Computed values

| crystal | space group | system | theory | remark | result | experiment |
|---|---|---|---|---|---|---|
| PdHfS4 | P-3m1 | - | r2SCAN+rVV10 | - | magnetization M 0.00 μB/atom | - |
| CuAcSi(112) surface | I41md | - | RPBE | - | DFT-RPBE adsorption energy Ead of molecularly adsorbed N2 -0.12 eV | - |
| Ca2SrSb2 | P-3m1 | - | DD-RSH-CAM with spin-orbit coupling | - | calculated smallest vertical gap relative to the band gap Eg, both from DD-RSH-CAM 0.63 eV | - |
| NiBaP(100) surface | Pnma | no spin | r²SCAN | - | surface energy γ 0.80 J/m2 | - |
| PdFe2Sb2Te4 | P21/c | - | r2SCAN+rVV10 | - | calculated VBM–CBM gap 0.00 eV | - |
| PbZnTeO6 | P312 | - | r2SCAN+rVV10 | - | mass density 7.74 g cm⁻³; energy relative to competing phases 23 meV per atom; E_coh per atom 3.93 eV per atom | - |
| D022 Ni3Nb | - | - | r2SCAN+rVV10 | - | V/N 11.9 Å³ per atom | volume = 12.14 Å³/atom (diffraction) |
| 2H-cadmium iodide(10-12) surface | - | - | r2SCAN+rVV10 | - | surface energy γ 0.23 J/m2 | - |
| Al2Ga2C3 | F-43m | - | r²SCAN | - | V/N 11.5 Å³ per atom | - |
| PtLi2 | P6/mmm | - | r²SCAN | - | V/N 13.3 Å³ per atom | volume = 13.52 Å³/atom (diffraction) |
| MoS2: monolayer MoS2 with 3 H added and 1 S removed, structure 6ec1e9 | - | - | Our DFT code (PBEsol) | - | energy relative to the starting structure -0.93 eV | - |
| Ca5Pt2Sb | I4/mcm | - | r²SCAN | - | formation energy from the elements -0.97 eV per atom | - |
| hafnium trisulfide (HfS3) | P21/m | - | r2SCAN+rVV10 | - | formation energy from the elements -1.39 eV per atom | - |
| GaBePTe | P3m1 | - | r2SCAN+rVV10 | - | formation energy from the elements -0.46 eV per atom | - |
| C15 Ir2Gd | - | - | r²SCAN | - | mass density 16.62 g cm⁻³; energy relative to competing phases -170 meV per atom; E_coh per atom 6.92 eV per atom; density of states at the Fermi level 0.45 per eV per atom | - |
| Na2GeTeO6 | P21/c | - | r²SCAN | - | calculated VBM–CBM gap 1.85 eV | - |
| Cu2Ca3Si2 | P-3m1 | - | r²SCAN | - | V/N 25.1 Å³ per atom | - |
| Ga2I3 | P21/c | - | r2SCAN+rVV10 | - | V/N 36.7 Å³ per atom | volume = 37.40 Å³/atom (diffraction) |
| beta-gallium oxyhydroxide | - | - | r²SCAN | - | mass density 5.41 g cm⁻³; energy relative to competing phases 14 meV per atom; E_coh per atom 4.42 eV per atom | GaO(OH) (orthorhombic, Pnma): density = 5.2 g/cm³ |
| Si: silicon with 2 Cu and 1 H added, and 1 Si removed, in charge state +1, structure 323e59 | - | - | r²SCAN | - | energy relative to the starting structure -0.54 eV | - |
| calcium nickel nitride (CaNiN) | P42/mmc | (102) facet, no spin | r2SCAN+rVV10 | - | surface energy γ 1.72 J/m2 | - |
| ZnPtBa | Pnma | - | r2SCAN+rVV10 | - | magnetization M 0.00 μB/atom | - |
| Pd3Au/Rh/Ru(0001) | - | - | Our DFT code (PBE) | - | normalized first moment of the d-projected DOS -2.10 eV; energy change of the most favourable swap with the second atomic layer 0.86 eV; overpotential for ORR 0.660 V | - |
| aluminum oxyiodide (AlOI) | Pca21 | - | DD-r2SCANH with spin-orbit coupling | - | calculated VBM–CBM gap 3.82 eV | - |
| MoVNaO6 | Cm | - | r2SCAN+U | - | V/N 12.9 Å³ per atom | - |
| zinc-doped GaAs with a dopant concentration of 10^20.2 cm⁻³, annealed at 500 °C after growth at 1000 °C, an anion share of 0.55 and a hydrogen partial pressure of 10^−2 bar | - | - | HSE (33% exact exchange) defect energies in mass action | - | log₁₀ of the hole density in cm⁻³ 20.19; log₁₀ of the charge carried by compensating defects in e per cm³ 18.25 | - |
| AuPt5Hf2 | P-62m | - | r²SCAN | - | magnetization M 0.00 μB/atom | - |
| AuLiO2 | C2/m | - | r²SCAN | - | mass density 8.69 g cm⁻³; E_coh per atom 3.61 eV per atom | - |
| CuNiZrAs2(0001) surface | P3m1 | - | learned potential, on a structure that it relaxed and DFT didn't | - | ΔE_ads of H* (MLFF energy, MLFF-optimised geometry) -0.04 eV; E_ads(CH3) from MLIP relaxation 0.32 eV; ΔE_H* − ΔE_CH3* (ML potential, structure optimized with the same potential) -0.36 eV | - |
| B-doped diamond (C) with a dopant concentration of 10^19.4 cm⁻³, annealed at 575 °C after growth at 1700 °C and a hydrogen pressure of 10^−3 bar | - | - | VASP (PBEsol with hybrid band edges) | hydrogen from H2 or its compound with the anion, whichever gives it the lower chemical potential | log₁₀ of the hole density in cm⁻³ 17.17; solid solubility as log10(atoms/cm³) 19.76; supersaturation Δμ -0.245 eV | - |
| NV⁻ center in 3C-SiC with Ge at the cap site and Sn at the back site under (+1, +0.5, 0)% strain | - | - | VASP (PBE) | - | zero-field splitting parameter D 1377 MHz; zero-field splitting parameter E 125 MHz; A_iso(¹³C, C1) 57.3 MHz; anisotropic hyperfine constant b of ¹³C at C1 22.9 MHz | - |
| In5U | Cmmm | - | r²SCAN | - | mass density 8.83 g cm⁻³; E_coh per atom 3.02 eV per atom; density of states at the Fermi level 0.467 per eV per atom | - |